GGA-PBEsol gives Hf1 O4 Sn1 (Cmmm, No. 65) (biaxial ε_∥ = +2.4%, (001) plane) a wavenumber of the lowest-lying optical phonon at the Brillouin zone centre (negative if imaginary) of 120.3 1/cm. PBE+U predicts that MgMnZn8O10 (P3m1) has a volume per atom of 13 Å³ per atom. GGA-PBE gives BaSnZr2O6 (Pmm2) a first-shell Sn bond distance (max.) of 2.414 angstrom. GGA-PBE predicts that Al2 Ni1 Ru1 (Pmn2_1, No. 31) has a volume per atom of 14 Å³ per atom. GGA-PBEsol predicts that In1 P1 S4 (I-4, No. 82) has a wavenumber of the lowest-lying optical phonon at the Brillouin zone centre (negative if imaginary) of 79.77 1/cm, an average electronic part of the relative permittivity of 5.995, a zero-frequency electronic refractive index (directional average) of 2.448 and a birefringence n_∥ − n_⊥ relative to the optic axis of 0.072. When it is measured, the refractive index is 2.475 (at 546 nm, along c). SCAN predicts that C2 Fe1 Li1 O6 (R32, No. 155) (remark: doubtful) has an effective mass of electrons of 5.83 m_e. LAK predicts that ordered Sn0.5Ge0.5C2 (P3m1, No. 156) has a formation enthalpy of 1.2 eV atom⁻¹. MACE-MPA-0 (machine-learned potential) gives Hf1 O7 Sn1 Sr3 (I4mm, No. 107) a volume per atom of 15 Å³ per atom. WC predicts that Hf1 O8 Sn3 (P-4m2, No. 115) has a calculated VBM–CBM gap of 1.4 eV. GGA-PBE gives Al1 Cr4 Cu1 S8 (F-43m, No. 216) (biaxial ε_∥ = -1%, (111) plane) a net magnetic moment μ of 0.8 μB/atom. WC+SOC gives Co6 Ta1 V1 (P-6m2, No. 187) a D(E) averaged from about 0.2 eV below to about 0.2 eV above E_F of 0.919 states/eV per atom. GGA-PBE predicts that Hf1 La2 O6 Pb1 (R-3, No. 148) has a calculated VBM–CBM gap of 2.6 eV. GGA-PBE gives Fe7 Pd6 Pt1 (P4/mmm, No. 123) (biaxial ε_∥ = +1.5%, (001) plane) a net magnetic moment μ of 1.6 μB/atom. GGA-PBEsol gives Mg2 O3 Zn1 (P3m1, No. 156) (ε_biax = -2.4% in the (0001) plane, all other strains zero) a direction-averaged hole mass m_h (harmonic mean) of 1.008 m_e, an energy difference ΔE with respect to the unstrained lattice of 14.45 meV atom⁻¹ and a mean in-plane stress σ_∥ (positive = tensile) of -8.197 GPa. GGA-PBEsol gives Pb3 Sr1 (Pm-3m, No. 221) a formation enthalpy of -0.4 eV atom⁻¹. GGA-PBE gives Fe2 Lu1 Si3 (I4/mmm, No. 139) a volume per atom of 15 Å³ per atom. r2SCAN meta-GGA predicts that Fe3 N1 Rh1 (Pm-3m, No. 221) (biaxial ε_∥ = +1.6%, (111) plane) has a net magnetic moment μ of 1.9 μB/atom. Measurements on unstrained Fe3 N1 Rh1 (Pm-3m) find a saturation moment per atom of 1.66 μB (powder, saturation magnetisation). TPSS gives In3AlN4 (Cm) (-0.75% biaxial strain in the (001) plane) a calculated VBM–CBM gap of 0.2 eV. PBE+D3(BJ) gives Nb1 S4 Te4 W3 (Pm, No. 6) (biaxial ε_∥ = -2.4%, (010) plane) a volume per atom of 21 Å³ per atom. DFT-LDA gives ordered Sr0.5Ca0.5Zr0.5Ti0.5O3 (P-42c, No. 112) (remark: doubtful) an effective mass of electrons of 1.05 m_e. GGA-PBEsol gives Al1 As3 Ga5 Sb3 (R3, No. 146) a formation enthalpy of -0.2 eV atom⁻¹. DFT-LDA gives YGaN2 (P3m1) an effective mass of electrons of 0.19 m_e. GGA-PBE predicts that BaTiTe3 (P63/mmc) (-1% biaxial strain in the (0001) plane) has a D(E) averaged from about 0.2 eV below to about 0.2 eV above E_F of 0.465 states/eV per atom, an energy difference ΔE with respect to the unstrained lattice of 1.445 meV atom⁻¹ and a mean in-plane stress σ_∥ (positive = tensile) of -0.701 GPa. rVV10 predicts that hexagonal Ge2Sb2Te5 (P-3m1) has a formation enthalpy of -0.1 eV atom⁻¹. Experiment gives it a formation enthalpy of -96.16 kJ/mol (layered tetradymite-like, 298 K, silver-saturated, extrapolated from 455-505 K, EMF of galvanic cells).